primitive-mixed CuAu Cu2S4SnZn, -2.4% biaxial strain in the (001) plane / PET-OMAD-S (machine-learned potential) (remark: without LO-TO splitting) / highest phonon wavenumber at q = 0 (without LO–TO splitting): 330 1/cm; vs lab value: unstrained Cu2S4SnZn (I-4): highest zone-centre phonon = 352 cm⁻¹ (single crystal, polarised Raman scattering)
CoMo4P (#97) / PET-OMat-S (machine-learned potential) (remark: without LO-TO splitting) / highest phonon wavenumber at q = 0 (without LO–TO splitting): 379 1/cm
Cl6K2Si (#225), on the lattice of Rb2SiCl6 / PBEsol (remark: without LO-TO splitting) / highest phonon wavenumber at q = 0 (without LO–TO splitting): 414 1/cm
NbO5V (#129) / PET-OMat-S+D3(BJ) (machine-learned potential) (remark: without LO-TO splitting) / highest phonon wavenumber at q = 0 (without LO–TO splitting): 942 1/cm
Hf2N6Ti3Zr (#12), at 12 GPa / PET-OMat-S (machine-learned potential) (remark: without LO-TO splitting) / highest phonon wavenumber at q = 0 (without LO–TO splitting): 584 1/cm
L10 CoPt (P4/mmm), +1% uniaxial strain along [001] / r2SCAN (remark: without LO-TO splitting) / highest phonon wavenumber at q = 0 (without LO–TO splitting): 205 1/cm
In2Al2PAs3 (R3m) / HSE06 (remark: without LO-TO splitting) / highest phonon wavenumber at q = 0 (without LO–TO splitting): 375 1/cm
AlTi3Zn2 (#65) / HSE06 (remark: without LO-TO splitting) / highest phonon wavenumber at q = 0 (without LO–TO splitting): 322 1/cm
FrLaS2 (#194) / r2SCAN (remark: without LO-TO splitting) / highest phonon wavenumber at q = 0 (without LO–TO splitting): 266 1/cm
BaMgPO4F (C2/c) / SevenNet-0+D3(BJ) (machine-learned potential) (remark: without LO-TO splitting) / highest phonon wavenumber at q = 0 (without LO–TO splitting): 993 1/cm
As2B4NP (#115) / PBEsol (remark: without LO-TO splitting) / highest phonon wavenumber at q = 0 (without LO–TO splitting): 830 1/cm
O5Sb2 (#43), +2% biaxial strain in the (001) plane / PBEsol (remark: without LO-TO splitting) / highest phonon wavenumber at q = 0 (without LO–TO splitting): 832 1/cm
Sc2CF2 (R-3m), +2.25% biaxial strain in the (0001) plane / PET-MAD-S 1.6+D3(BJ) (machine-learned potential) (remark: without LO-TO splitting) / highest phonon wavenumber at q = 0 (without LO–TO splitting): 652 1/cm
fluorite-type Al2Pt, +1.2% uniaxial strain along [111] / rev-vdW-DF2 (remark: without LO-TO splitting) / highest phonon wavenumber at q = 0 (without LO–TO splitting): 289 1/cm
Y2RuTe (R-3m) / r2SCAN (remark: without LO-TO splitting) / highest phonon wavenumber at q = 0 (without LO–TO splitting): 192 1/cm
COSc4 (#10) / PBEsol (remark: without LO-TO splitting) / highest phonon wavenumber at q = 0 (without LO–TO splitting): 534 1/cm
GeO6Sc2Zn (#164) / BEEF-vdW (remark: without LO-TO splitting) / highest phonon wavenumber at q = 0 (without LO–TO splitting): 697 1/cm
Bi2SbSc3 (#164) / MACE-MPA-0 (machine-learned potential) (remark: without LO-TO splitting) / highest phonon wavenumber at q = 0 (without LO–TO splitting): 208 1/cm
CTa2Zn (#160) / PET-OMat-S (machine-learned potential) (remark: without LO-TO splitting) / highest phonon wavenumber at q = 0 (without LO–TO splitting): 675 1/cm
Cd2S2SnTe (#156) / PET-OMAD-S (machine-learned potential) (remark: without LO-TO splitting) / highest phonon wavenumber at q = 0 (without LO–TO splitting): 271 1/cm
InNY3 (#221), +2.25% biaxial strain in the (001) plane, other dimensions held / PBEsol (remark: without LO-TO splitting) / highest phonon wavenumber at q = 0 (without LO–TO splitting): 414 1/cm
wolframite-type MoNiO4 (#13), +2% biaxial strain in the (010) plane / PBEsol (remark: not the ground state; without LO-TO splitting) / highest phonon wavenumber at q = 0 (without LO–TO splitting): 768 1/cm; vs lab value: unstrained MoNiO4 (P2/c): highest zone-centre phonon = 852 cm⁻¹ (polycrystal, 295 K, Raman spectroscopy)
AgHfNbO5 (#15) / PBEsol (remark: without LO-TO splitting) / highest phonon wavenumber at q = 0 (without LO–TO splitting): 893 1/cm
MgO2Zn (#15) / PBEsol (remark: without LO-TO splitting) / highest phonon wavenumber at q = 0 (without LO–TO splitting): 685 1/cm
InNi3 (#221) / r2SCAN (remark: without LO-TO splitting) / highest phonon wavenumber at q = 0 (without LO–TO splitting): 257 1/cm
thortveitite (O7Sc2Si2), +1.5% biaxial strain in the (100) plane / r2SCAN (remark: without LO-TO splitting) / highest phonon wavenumber at q = 0 (without LO–TO splitting): 1157 1/cm
chalcopyrite CuInSe2 (I-42d), +0.8% biaxial strain in the (110) plane / PET-OMat-S (machine-learned potential) (remark: without LO-TO splitting) / highest phonon wavenumber at q = 0 (without LO–TO splitting): 195 1/cm; vs lab value: unstrained CuInSe2 (I-42d): highest zone-centre phonon = 212 cm⁻¹ (unpolarised far-infrared reflectivity)
CoCu2Al (Pmmm) / PBEsol (remark: without LO-TO splitting) / highest phonon wavenumber at q = 0 (without LO–TO splitting): 327 1/cm
Bi2Mg6N (#225) / PET-OMAD-S (machine-learned potential) (remark: without LO-TO splitting) / highest phonon wavenumber at q = 0 (without LO–TO splitting): 406 1/cm
YVOSe2 (C2/m), at 5 GPa / r2SCAN (remark: without LO-TO splitting) / highest phonon wavenumber at q = 0 (without LO–TO splitting): 521 1/cm
BaCdPb (#194) / HSE06 (remark: without LO-TO splitting) / highest phonon wavenumber at q = 0 (without LO–TO splitting): 131 1/cm
As4CdHgSr4 (#8), +0.5% biaxial strain in the (001) plane / HSE06 (remark: without LO-TO splitting) / highest phonon wavenumber at q = 0 (without LO–TO splitting): 176 1/cm